Computed values

ordered GeSe0.25Te0.75 (space group Cm, no. 8) was studied in DFT (LDA), where its volume equals 24.7 Å³/atom.

C2H7ClN4O4Se (space group P-1) was studied in r2SCAN+D3(BJ), where its volume equals 10.8 Å³/atom.

Within PET-OMat-S (machine-learned potential), ZnRhCa2O6 (space group C2/m, no. 12) (at a pressure of 2.5 GPa) is found to have a volume of 11.7 Å³/atom.

Li2CoMn (space group P4/mmm, no. 123) was studied in rVV10, where its volume equals 12.7 Å³/atom.

Within OFR2, Hf5C4O (space group Immm) is found to have a volume of 12.2 Å³/atom.

CdGeP2 chalcopyrite ((001) biaxial strain, ε = +1.5%) was studied in CHGNet 0.3.0 (machine-learned potential), where its volume equals 23.3 Å³/atom. Experimentally, unstrained CdGeP2 (I-42d) has a volume of 22.15 Å³/atom (diffraction).

Within OFR2, Pt3Fe (space group P4/mmm, no. 123) is found to have a volume of 14.4 Å³/atom. In experiments on Pt3Fe (Pm-3m), the volume is 14.42 Å³/atom (diffraction).

ordered Si0.5Sn0.5 (space group P3m1, no. 156) was studied in DFT (PBEsol), where its volume equals 26.9 Å³/atom.

Pt2Mo3Co3 (space group Pmm2, no. 25) was studied in DFT (PBEsol), where its volume equals 13.3 Å³/atom.

Within DFT (PBEsol), In7Te10 (space group R32, no. 155) ((0001) biaxial strain, ε = +1.5%) is found to have a volume of 36.2 Å³/atom. Measurements on unstrained In7Te10 (R32) find a volume of 35.52 Å³/atom (diffraction).

Si5GeC4 (space group Imm2) was studied in PET-MAD-S 1.6 (machine-learned potential), where its volume equals 11.9 Å³/atom.

ZrSi4C4Sn (space group Cm, no. 8) was studied in DFT (PBEsol), where its volume equals 13.7 Å³/atom.